DFT results

As measured, ScVO4 (I41/amd) has an optical gap of 3.49 eV (77 K, lowest band of the luminescence excitation spectrum). With TASK, we obtain for scandium vanadium oxide (ScVO4) (P2/c, monoclinic) a computed lowest direct bandgap of 2.692 eV. Calculations on ordered Sc0.2In0.8N (I-4m2, tetragonal) with HSE06 hybrid DFT yield a computed lowest direct bandgap of 1.259 eV. With TASK, we obtain for TlScCl2F4 (C2/m) a computed lowest direct bandgap of 2.903 eV. With HSE06 hybrid DFT, we obtain for tetragonal scheelite BiVO4 (+2% [001] uniaxial strain) a computed lowest direct bandgap of 3.413 eV. Calculations on 2H-AgAlO2 (ε_biax = -1.5% in the (11-20) plane) with HSE06 hybrid DFT yield a computed lowest direct bandgap of 4.143 eV. Experimentally, In0.8Al0.2P (P63mc) has a band gap of 1.8 eV (nanostructure, 300 K, broad cathodoluminescence peak assigned to the shell). With BEEF-vdW, we obtain for ordered In0.8Al0.2P (R3m, rhombohedral) (same cell size and shape as In4AlAs5) (remark: doubtful: the gap is so narrow that the bands may be crossed or inverted) a computed lowest direct bandgap of 0.090 eV. Calculations on MgHgSi2P4 (I-4) with WC yield a computed lowest direct bandgap of 1.499 eV. Calculations on TiNH (F-43m) (on the lattice of ZrNH) with MN15 yield a computed lowest direct bandgap of 2.850 eV. Calculations on Cs2PbCl2At2 (I4/mmm) (at 6 GPa) with HSE12s yield a computed lowest direct bandgap of 2.405 eV. With WC, we obtain for LuScB2O6 (R-3, rhombohedral) (-0.5% [0001] uniaxial strain) a computed lowest direct bandgap of 4.421 eV. Calculations on RbKZn2P2 (P-3m1) with r2SCAN meta-GGA yield a computed lowest direct bandgap of 1.222 eV. Calculations on ordered ZnS0.5Te0.5 (P3m1, trigonal) with HSE06 hybrid DFT yield a computed lowest direct bandgap of 1.180 eV. Calculations on Mg3ZnO4 (Pm-3m) with N12-SX yield a computed lowest direct bandgap of 5.546 eV. Calculations on GeSi7 (Pmm2) (+2% uniaxial strain along [001]) with r2SCAN meta-GGA yield a computed lowest direct bandgap of 0.967 eV. With HSE06 hybrid DFT, we obtain for ordered Cd0.5Hg0.5Se (P-4m2, tetragonal) (under 8 GPa pressure) a computed lowest direct bandgap of 0.804 eV. With HSE06 hybrid DFT, we obtain for BaCaC4N4S4 (C2, monoclinic) a computed lowest direct bandgap of 4.726 eV. Calculations on strontium copper hafnium selenide (Sr2Cu2HfSe5) (C2/m, monoclinic) with DFT (PBEsol) (remark: doubtful: the gap is so narrow that the bands may be crossed or inverted) yield a computed lowest direct bandgap of 0.274 eV. With HISS, we obtain for ordered HgS0.8Te0.2 (I-4m2, tetragonal) (same cell size and shape as Cd5S4Te) a computed lowest direct bandgap of 0.332 eV. With r2SCAN meta-GGA, we obtain for titanium platinum silicide (TiPtSi) (F-43m, cubic) (under 12 GPa pressure) a computed lowest direct bandgap of 2.127 eV. Calculations on HfZr4S3Se7 (P3m1) with r2SCAN+rVV10 yield a computed lowest direct bandgap of 1.187 eV. With HISS, we obtain for scandium yttrium nitride (Sc4Y3N7) (R3m, rhombohedral) a computed lowest direct bandgap of 2.324 eV. With HISS, we obtain for ordered Sn0.5Si0.5O2 (Cmmm, orthorhombic) a computed lowest direct bandgap of 5.420 eV. With SCAN, we obtain for B3P2Sb (P3m1, trigonal) (ε_biax = -1% in the (0001) plane) a computed lowest direct bandgap of 1.941 eV. Calculations on Ca2GaSbO6 (C2/m, monoclinic) with mBJ yield a computed lowest direct bandgap of 4.133 eV.